{"formula": "hexagonal MgNaP", "sg": "P63mc, No. 186", "xc": "PBE+D3(BJ)", "calculated E_gap [eV]": 0.94}
{"formula": "stishovite (SiO2)", "sg": "P42/mnm, No. 136", "xc": "HSE06@PBE", "calculated Eg (direct) [eV]": 7.152, "observed": "optical gap 8.75 eV (single crystal, 290 K, optical absorption threshold)"}
{"formula": "Sn3SiO8", "sg": "R-3", "xc": "DFT-PBE", "remark": "without LO-TO splitting", "highest Γ-point phonon frequency [cm^-1]": 674}
{"formula": "cubic LiF", "sg": "Fm-3m, No. 225", "xc": "SCAN", "heat of formation [eV/atom]": -3.15, "observed": "formation enthalpy -616.9 kJ/mol (298 K, NIST-JANAF thermochemical tables)"}
{"formula": "orthorhombic Nb2CN", "sg": "Imm2, No. 44", "xc": "SevenNet-0 (machine-learned potential)", "average volume per atom [Å³/atom]": 11.5}
{"formula": "tetragonal Cd2Rh", "sg": "P4/mmm, No. 123", "case": "+1.6% biaxial strain in the (001) plane", "xc": "DFT-PBEsol", "a [Å]": 4.589, "cell length c [Å]": 2.959, "density ρ [g/cm³]": 8.734, "avg. NN distance rNN [Å]": 2.730, "minimum distance from Cd to its nearest neighbors [Å]": 2.730, "distance from Cd to its farthest first-shell neighbor [Å]": 3.245}
{"formula": "orthorhombic NbVO4", "sg": "Cmmm, No. 65", "xc": "DFT-PBEsol", "a [Å]": 6.572, "lattice parameter b [Å]": 6.661, "cell length c [Å]": 2.962, "density ρ [g/cm³]": 5.324, "avg. NN distance rNN [Å]": 1.979, "minimum distance from Nb to its nearest neighbors [Å]": 1.987}
{"formula": "Ge2As2S2Te3", "sg": "Cm", "xc": "PET-OMat-S (machine-learned potential)", "average volume per atom [Å³/atom]": 27.6}
{"formula": "orthorhombic Pb2Co3Fe3C2", "sg": "Pmmm, No. 47", "case": "+1.5% biaxial strain in the (100) plane", "xc": "SevenNet-0 (machine-learned potential)", "average volume per atom [Å³/atom]": 12.2}
{"formula": "hexagonal TiSiC2", "sg": "P63mc, No. 186", "xc": "DFT-PBE", "CBM effective mass [m_0]": 0.36}
{"formula": "hexagonal Co6WTa", "sg": "P-6m2, No. 187", "xc": "RPBE", "calculated E_gap [eV]": 0.00}
{"formula": "trigonal Ce2S2Te", "sg": "P-3m1, No. 164", "xc": "DFT-PBE", "density ρ [g/cm³]": 5.450, "avg. NN distance rNN [Å]": 2.901, "a [Å]": 4.647, "cell length c [Å]": 7.690, "average Ce-site bond length (4 nearest neighbors) [Å]": 2.801}
{"formula": "tetragonal TiZrMg2O6", "sg": "I4/m, No. 87", "xc": "PBE+U", "average volume per atom [Å³/atom]": 11.7}
{"formula": "TiTaRe2", "sg": "Pmmm", "xc": "LAK", "density of states within about 0.2 eV of the Fermi energy [states/eV per atom]": 0.459, "avg. Fermi velocity vF [10⁵ m/s]": 6.173}
{"formula": "rhombohedral PtCaSr3O6", "sg": "R-3c, No. 167", "xc": "MACE-MPA-0 (machine-learned potential)", "lowest optical-branch frequency at the BZ center (negative for an imaginary mode) [cm^-1]": 97.18}
{"formula": "trigonal CuMgO2", "sg": "P3m1, No. 156", "xc": "MACE-MPA-0 (machine-learned potential)", "second-order elastic constant C44 [GPa]": 25.23, "Poisson's ratio νH in the Hill approximation": 0.393, "isotropic aggregate VP [km/s]": 6.221, "transverse acoustic velocity vT in polycrystalline form [km/s]": 2.611, "θD from elastic constants [K]": 384.2}